Computed values

Task: estimate the LDA (VWN) result for ZrNb2N3 in Immm ((100)-plane biaxial strain: +2.4%).
Answer: density of states within about 0.2 eV of the Fermi level 0.392 states/eV per atom

Task: estimate the PBE result for LaZn3Si2 in P6/mmm.
Answer: elastic constant C44 28.28 GPa

Q: What does EAM (force field) give for Co6PtNi in P-6m2?
A: The elastic constant C44 is 66.70 GPa, the Poisson's ratio (Hill average) is 0.349, the longitudinal speed of sound in a polycrystal is 5.059 km/s, the transverse speed of sound in a polycrystal is 2.433 km/s and the elastic Debye temperature is 362.4 K.

Task: estimate the r2SCAN+rVV10 result for Sn3C2 in Imm2 (remark: doubtful: it includes the strain energy of another functional's geometry).
Answer: formation energy 0.96 eV per atom

Q: What does rigid-ion Morse (force field) give for Sr2ZrSnO6 in C2/m (remark: without LO-TO splitting)?
A: The highest zone-center phonon frequency is 899 cm⁻¹.

Task: estimate the PBEsol result for Sn3Sb4 in P6_3/m.
Answer: formation energy 0.12 eV per atom

Q: What does PBE give for inverse spinel magnesium gallium oxide in Imma (+0.75% strain applied along the [001] axis) (remark: doubtful: the differences between the cells may be largely numerical noise or rounding)?
A: The hole mass (harmonic mean over directions) is 0.866 m_e.

Task: estimate the LDA result for La2Pt3Pd3 in P-4m2 ((100)-plane biaxial strain: +2%).
Answer: energy relative to the unstrained cell 7.863 meV/atom and mean in-plane stress, positive in tension 3.405 GPa

Task: estimate the HSE06@PBE result for MgCd2Zn3O6 in C222.
Answer: theoretical smallest direct gap 2.023 eV

Q: What does PBE give for a two-dimensional structure of Ba3SnO4 (at the lattice parameters of Sr3SnO4) (remark: doubtful)?
A: The ionization potential is 2.81 eV.

Q: What does PBEsol give for LaTi2SbO6 in Cm (under 8 GPa pressure)?
A: The longest distance from Sb to its first shell of neighbours is 2.237 Å and the change in volume is -5.522 %.

Q: What does PET-MAD-S 1.6 (machine-learned potential) give for Ga3AlN3P in P3m1?
A: The shear modulus (Hill average) is 78.05 GPa, the Young's modulus (Hill average) is 199.8 GPa, the elastic constant C11 is 249.1 GPa, the elastic constant C12 is 98.02 GPa, the elastic constant C13 is 90.14 GPa and the elastic constant C33 is 309.3 GPa.

Q: What does PBE give for ScGaAlN3 in P3m1 (remark: doubtful: it includes the strain energy of another functional's geometry)?
A: The formation energy is -0.96 eV per atom.

Q: What does AM05 give for Mg2Si in Fm-3m (remark: without LO-TO splitting)?
A: The highest zone-center phonon frequency is 285 cm⁻¹.
When it is measured, the highest zone-centre phonon is 266.9 cm⁻¹ (300 K, infrared-active TO mode).

Task: estimate the PBEsol result for HfZrSi2O8 in Pmmm.
Answer: theoretical band gap 1.71 eV

Q: What does PET-OMAD-S (machine-learned potential) give for ScTe (scandium monotelluride) in P6_3/mmc (uniaxial [11-20] strain of +3%, laterally clamped)?
A: The energy relative to the unstrained cell is 6.084 meV/atom and the uniaxial stress, positive in tension is 2.615 GPa.

Task: estimate the PBEsol result for Hf3P4 in I-43d.
Answer: volume 16.7 Å³ per atom

Q: What does PBEsol give for a two-dimensional structure of SnCdSSe (biaxial in-plane strain ε = +1.6%)?
A: The electron affinity is 3.76 eV.

Q: What does PBEsol give for HfZrO4 (hafnium zirconate) in P-4m2 (+3% strain applied along the [110] axis)?
A: The energy relative to the unstrained cell is 12.96 meV/atom and the uniaxial stress, positive in tension is 12.89 GPa.

Q: What does LDA give for TaNb3As2Bi2 in Pmm2 (+1.5% strain applied along the [001] axis)?
A: The volume is 19.7 Å³ per atom.

Q: What does SevenNet-l3i5 (machine-learned potential) give for 6H-SiC in P63mc (+0.5% biaxial strain in the (0001) plane)?
A: The energy relative to the unstrained cell is 0.804 meV/atom and the mean in-plane stress, positive in tension is 2.443 GPa.

Q: What does PBE+D3(BJ) give for 1T-niobium(IV) telluride in P-3m1 (shear strain of +1.12% between the [1-100] and [0001] directions)?
A: The density of states within about 0.2 eV of the Fermi level is 0.651 states/eV per atom, the mean Fermi velocity is 4.610 10⁵ m/s, the energy relative to the unstrained cell is 0.277 meV/atom and the shear stress is 0.314 GPa.

Task: estimate the SevenNet-0 (machine-learned potential) result for MgCdAl4O8 in F-43m ((001)-plane biaxial strain: -3%).
Answer: energy relative to the unstrained cell 10.93 meV/atom and mean in-plane stress, positive in tension -5.886 GPa

Task: estimate the PBE+U result for EuCa2Ge3O9 in P-1.
Answer: formation energy -2.73 eV per atom